Simulation summary

* eulytine-type Bi4Ge3O12: r²SCAN+rVV10 aggregate shear modulus 46.9 GPa, Young's modulus of a randomly oriented polycrystal 113 GPa, ν_iso 0.206, stiffness matrix element C11 131 GPa, stiffness matrix element C12 30.8 GPa, stiffness matrix element C13 30.8 GPa; vs lab value: C11 = 115.8 GPa (single crystal, 298 K), C12 = 27 GPa (single crystal, 298 K)
* Ba2CuTeO6 (C2/m): B3LYP (remark: it relaxed far from the starting structure) spin moment per Cu atom 0.69 μB
* Tl2CdSnSe4 (I-42m, tetragonal): r²SCANh V/N 28.8 Å³ per atom
* Tl2TeBr6 (P4/mnc, tetragonal): r²SCAN+rVV10 lattice constant a 7.280 angstrom, length of lattice vector c 10.987 angstrom; vs lab value: a = 7.468, c = 10.682 Å (diffraction)
* Tl2CeP2S7 (P21/c): PBE0 V/N 27.2 Å³ per atom; vs lab value: volume = 25.06 Å³/atom (175 K, diffraction)
* Td-WTe2: vdW-DF3-opt2 spin moment per W atom 0.00 μB
* Rb (Im-3m): PBE+D3 lattice constant a 5.553 angstrom; vs lab value: a = 5.585 Å (bcc, 0 K)
* calomel (HgCl): rev-vdW-DF2 lattice constant a 4.496 angstrom, length of lattice vector c 11.026 angstrom; vs lab value: a = 4.478, c = 10.91 Å (calomel, tetragonal)
* wurtzite CdSe (P63mc, hexagonal), using the r2SCAN-rVV10 relaxed structure: evGW0 calculated bandgap 1.93 eV; vs lab value: band gap = 1.74 eV (α, 298 K)
* ottemannite Sn2S3: vdW-DF2 formation energy per atom -0.46 eV/atom; vs lab value: formation enthalpy = -263.6 kJ/mol, or -0.5464 eV/atom (orthorhombic, 298 K)
* Ni2ZrSn (Fm-3m, cubic): BEEF-vdW V/N 15.9 Å³ per atom; vs lab value: volume = 15.45 Å³/atom (diffraction)
* KInSe2 (C2/c, monoclinic): PBEsol V/N 31.4 Å³ per atom; vs lab value: volume = 31.17 Å³/atom (diffraction)
* CrF3 (R-3c): r2SCAN (remark: in its own antiferromagnetic order) net spin moment 0.00 μB per atom
* L21 Co2FeGe: revTPSS net spin moment 1.44 μB per atom; vs lab value: saturation moment per atom = 1.435 μB (full-Heusler)
* pyrochlore Y2Ti2O7: optB86b-vdW lattice constant a 10.100 angstrom; vs lab value: a = 10.095 Å (pyrochlore, X-ray diffraction)
* alunite (KAl3(SO4)2(OH)6): LAK formation energy per atom -2.02 eV/atom; vs lab value: formation enthalpy = -5170 kJ/mol (alunite, 298 K)
* klockmannite CuSe: r²SCAN+D4 lattice constant a 3.968 angstrom, length of lattice vector c 17.251 angstrom; vs lab value: a = 3.939, c = 17.25 Å (powder, X-ray diffraction)
* LiClO4 (Pnma, orthorhombic): PBE V/N 12.8 Å³ per atom; vs lab value: volume = 11.91 Å³/atom (173 K, diffraction)
* LaCuOTe (P4/nmm, tetragonal), r2SCAN-optimized structure: DD-RSH-CAM with spin-orbit coupling calculated bandgap 2.41 eV; vs lab value: band gap = 2.4 eV (powder, optical measurement)
* red bronze KMo3O9: HSE06 spin moment per Mo atom 0.00 μB
* rhombohedral Bi2Te3 (R-3m): r²SCAN0 (remark: without LO-TO splitting) highest Γ-point phonon frequency 152 cm-1; vs lab value: highest zone-centre phonon = 134 cm⁻¹ (single crystal, 298 K, A1g Raman mode, bulk, Raman spectroscopy)
* rock-salt NbC (Fm-3m, cubic): PBEsol stiffness matrix element C33 718 GPa, stiffness matrix element C44 176 GPa, stiffness matrix element C66 176 GPa; vs lab value: C44 = 150 GPa (rock salt, single crystal)
* cubic Sb2O3: PBEsol V/N 16.9 Å³ per atom; vs lab value: volume = 17.17 Å³/atom (diffraction)
* CsTmZnTe3 (Cmcm, orthorhombic): PBEsol formation energy per atom -1.07 eV/atom